First-principles data

Pd5Au4Sn (Cmmm) by PBEsol -> calculated bandgap 0.0 eV
Cu3Zr8N12 (R-3m) by PBEsol -> calculated bandgap 0.0 eV
Ag20Bi3RuF32 (I-4) by HSEsol -> calculated bandgap 3.0 eV
Na23AuSi12O36 (P1) by HSE06 -> calculated bandgap 5.2 eV
YIn15N16 (I-43m) by HSE06 -> calculated bandgap 0.8 eV
Y2HfTa2Ge4 (P21) by r²SCAN -> calculated bandgap 0.0 eV
Be3Al4O9 (P-1) by HSE06 -> calculated bandgap 7.8 eV
Ba2HfOsO6 (Fm-3m) by PBEsol -> calculated bandgap 0.0 eV
RbYGeO4 (Pnma) by HSE06 -> calculated bandgap 5.2 eV
TlAsO3 (R-3) by r2SCAN+rVV10 -> calculated bandgap 2.6 eV
Lu8O11 (Cc) by HSE06 -> calculated bandgap 2.1 eV
Mn2Pt2Cu3 (C2/m) by HSE06 -> calculated bandgap 0.0 eV
Zn4Be6Ge3Si7N20 (P2_1) by HSE06 -> calculated bandgap 5.2 eV
Ca7BeNb8F48 (R3m) by HSE06 -> calculated bandgap 1.1 eV
Fe5Pd3 (P-1) by r²SCAN -> calculated bandgap 0.0 eV
β-V2O5 (P21/m) by r2SCAN+D4 -> calculated bandgap 1.8 eV [lab value: V2O5 (Pmmn): optical gap = 2.31 eV (powder, diffuse reflectance)]
2H-TaS2 by r2SCAN+D4 -> calculated bandgap 0.0 eV
MgGaAl (Pnma) by r²SCAN -> calculated bandgap 0.0 eV
TaS2Cl2 (C2/m) by HSE06 -> calculated bandgap 2.4 eV
Cs4Ni2Te5S (P1) by evGW0 -> calculated bandgap 1.4 eV
CaCdHf2O6 (R3) by HSE06 -> calculated bandgap 4.8 eV
Li3Ti3Ta5Ir8Si8 (Pmm2) by an optimally tuned hybrid with spin-orbit coupling -> calculated bandgap 1.1 eV
CsCuHfSe3 (Pnma) by HSE06 -> calculated bandgap 1.1 eV [lab value: CsCuHfSe3 (Cmcm): band gap = 1.2 eV (powder, diffuse reflectance)]
Mn2CoGa (Imm2) by r²SCAN -> calculated bandgap 0.0 eV [lab value: Mn2CoGa (F-43m): band gap = 0 eV (metallic, no gap)]
AgIn15Mo8O48 (Cm) by r2SCANh -> calculated bandgap 1.9 eV
Ag2S5 (C2) by HSE06 -> calculated bandgap 1.5 eV
Rb4Tl2PbHg8CdS16 (F222) by HSE06 -> calculated bandgap 1.6 eV
WMoSe2S2 (Pmma) by HSE06 -> calculated bandgap 1.3 eV [lab value: WMoSe2S2 (alloy, P63/mmc): optical gap = 1.74 eV (nanostructure, UV-Vis absorbance)]
Co39Ni40 (I4/m) by r²SCAN -> calculated bandgap 0.0 eV
Sr7ZnMn16F48 (P31m) by HSE06 -> calculated bandgap 4.1 eV
Ca3Mg3Te2O12 (P1) by HSE06 -> calculated bandgap 5.1 eV
La2Hf3O9 (P-3c1) by HSE06 -> calculated bandgap 5.7 eV